{"formula": "zinc-blende GaAs", "sg": "F-43m", "case": "(110) surface, 4.0 Å film", "xc": "rev-vdW-DF2", "electron affinity [eV]": 3.9, "experimental value": "electron affinity 4.07 eV (single crystal, (110) face, photoelectric threshold minus gap)"}
{"formula": "orthorhombic TiNiTaCo₆Al₃", "sg": "#25", "xc": "MACE-MPA-0 (machine-learned potential)", "energy of formation [eV/atom]": -0.3}
{"formula": "InSbSe₃", "case": "2D slab", "xc": "LAK", "remark": "doubtful", "electron affinity [eV]": 4.9}
{"formula": "monoclinic Li₂ScAg₂", "sg": "#12", "xc": "GGA-PBE", "remark": "doubtful: it includes the strain energy of another functional's geometry", "energy of formation [eV/atom]": -0.2}
{"formula": "orthorhombic LiMgN (001) surface", "case": "12.5 Å thick film", "xc": "HSE06@PBE", "electron affinity [eV]": 2.3}
{"formula": "rhombohedral CdCl₂", "sg": "#166", "xc": "PET-MAD-S 1.6+D3(BJ) (machine-learned potential)", "volume [Å³/atom]": 25, "experimental value": "volume 24.94 Å³/atom (diffraction)"}
{"formula": "Cs2KGaCl6", "sg": "F-43m", "xc": "PBE+D4", "mean electron mass [m_e]": 0.51}
{"formula": "tetragonal LiAlO₂ (001) surface", "sg": "#92", "case": "9.4 Å thick film", "xc": "HSE06@PBE", "electron affinity [eV]": 2.1}
{"formula": "rhombohedral YLuAl₂O₆", "sg": "#146", "xc": "MACE-MPA-0 (machine-learned potential)", "elastic constant C44 [GPa]": 74.05, "highest zone-centre vibration of the computed cell [cm⁻¹]": 679.6, "Poisson's ratio (Hill average)": 0.303, "longitudinal speed of sound in a polycrystal [km/s]": 6.894, "transverse speed of sound in a polycrystal [km/s]": 3.663, "elastic Debye temperature [K]": 541.7}
{"formula": "monoclinic ZnSnF₆", "sg": "#6", "case": "point defect Pb_Sn, 1 in every 4 substituted", "xc": "GGA-PBE", "lattice constant a [Å]": 4.256, "lattice constant b [Å]": 5.693, "lattice constant c [Å]": 5.091, "mean distance from the doped site to its 6 nearest neighbours [Å]": 2.136, "change in volume per atom [%]": 2.076}
{"formula": "orthorhombic CoCuGaAs (010) surface", "sg": "#31", "case": "17.3 Å thick film", "xc": "RPBE", "remark": "doubtful: it includes the strain energy of another functional's geometry", "surface energy [J/m2]": 1.5}
{"formula": "rhombohedral NiCu₃ (112̄0) surface", "sg": "#166", "case": "7.4 Å thick film", "xc": "GGA-PBE", "remark": "doubtful: it includes the strain energy of another functional's geometry", "surface energy [J/m2]": 2.2}